{"formula": "2H-copper aluminum oxide", "sg": "P63/mmc, No. 194", "case": "biaxial ε∥ = -1%, (11-20) plane", "xc": "HSE", "calculated energy gap [eV]": 3.62}
{"formula": "tetragonal SnCdS2", "sg": "P4/mmm, No. 123", "xc": "rev-vdW-DF2", "calculated energy gap [eV]": 0.00}
{"formula": "tetragonal Mg3Ga", "sg": "I4/mmm, No. 139", "xc": "PBEsol+SOC", "calculated energy gap [eV]": 0.00}
{"formula": "tetragonal lithium aluminate (LiAlO2)", "sg": "I-42d, No. 122", "case": "same cell size and shape as LiGaO2", "xc": "GGA-PBEsol", "calculated energy gap [eV]": 4.63}
{"formula": "orthorhombic Pb2GeSeTe2", "sg": "Imm2, No. 44", "xc": "DD-r2SCANH", "calculated energy gap [eV]": 0.98}
{"formula": "tetragonal CsCaP", "sg": "P4/nmm, No. 129", "case": "biaxial ε∥ = +1%, (001) plane", "xc": "HSE", "calculated energy gap [eV]": 2.34}
{"formula": "orthorhombic KRb3Cl4F4", "sg": "Amm2, No. 38", "case": "under +5.4% shear between [001] and [100]", "xc": "M08-HX", "calculated energy gap [eV]": 7.78}
{"formula": "Sn5GeSi3C", "sg": "Cm", "case": "at 1 GPa", "xc": "r2SCAN+SOC", "calculated energy gap [eV]": 0.00}
{"formula": "tetragonal MgZn2O3", "sg": "I-4m2, No. 119", "case": "P = 15 GPa", "xc": "M06-SX", "calculated energy gap [eV]": 3.79, "expt.": "MgZn2O3 (alloy, P63mc): band gap = 3.99 eV (film, optical transmission)"}
{"formula": "Zr2As", "sg": "I4/mmm", "case": "-1% uniaxial strain along [001]", "xc": "LDA", "calculated energy gap [eV]": 0.00}
{"formula": "Y2LuGaN", "sg": "P4/mmm", "xc": "GGA-PBEsol", "calculated energy gap [eV]": 0.00}
{"formula": "L12 TaRh3", "sg": "Pm-3m", "case": "-2.4% uniaxial strain along [001]", "xc": "HSE", "calculated energy gap [eV]": 0.00}
{"formula": "trigonal Cd2Hg4STe5", "sg": "P3m1, No. 156", "xc": "PBE0", "calculated energy gap [eV]": 0.49}
{"formula": "rhombohedral GeSc2STe3", "sg": "R3m, No. 160", "xc": "HISS+SOC", "calculated energy gap [eV]": 0.00}
{"formula": "orthorhombic ordered ScSi0.5Ge0.5", "sg": "Amm2, No. 38", "case": "under +3.38% shear between [010] and [001]", "xc": "N12-SX", "calculated energy gap [eV]": 0.00}
{"formula": "In6As2PSb3", "sg": "C2/m", "xc": "TM", "calculated energy gap [eV]": 0.00}
{"formula": "orthorhombic Rb2CuAuO4", "sg": "Amm2, No. 38", "xc": "r²SCAN", "calculated energy gap [eV]": 0.97}
{"formula": "monoclinic AsSeBr", "sg": "P21/m, No. 11", "xc": "PBE0", "calculated energy gap [eV]": 2.25}
{"formula": "PoGa2S4", "sg": "I4/m", "case": "+3.6% biaxial strain in the (001) plane", "xc": "HSE", "calculated energy gap [eV]": 2.61}
{"formula": "rhombohedral AlYO3", "sg": "R-3, No. 148", "xc": "DD-PBE0", "calculated energy gap [eV]": 7.24}
{"formula": "monoclinic Ag2CdSnSTe3", "sg": "Cm, No. 8", "xc": "HSE", "calculated energy gap [eV]": 0.65}
{"formula": "CsK4H5", "sg": "C2/m", "case": "-0.5% biaxial strain in the (001) plane", "xc": "HSE", "calculated energy gap [eV]": 3.90}
{"formula": "orthorhombic Au2MnZrSe4", "sg": "Fmm2, No. 42", "xc": "HISS", "calculated energy gap [eV]": 1.94}
{"formula": "tetragonal SrMgZnGa2", "sg": "I-4m2, No. 119", "case": "P = 1 GPa", "xc": "HISS", "calculated energy gap [eV]": 0.00}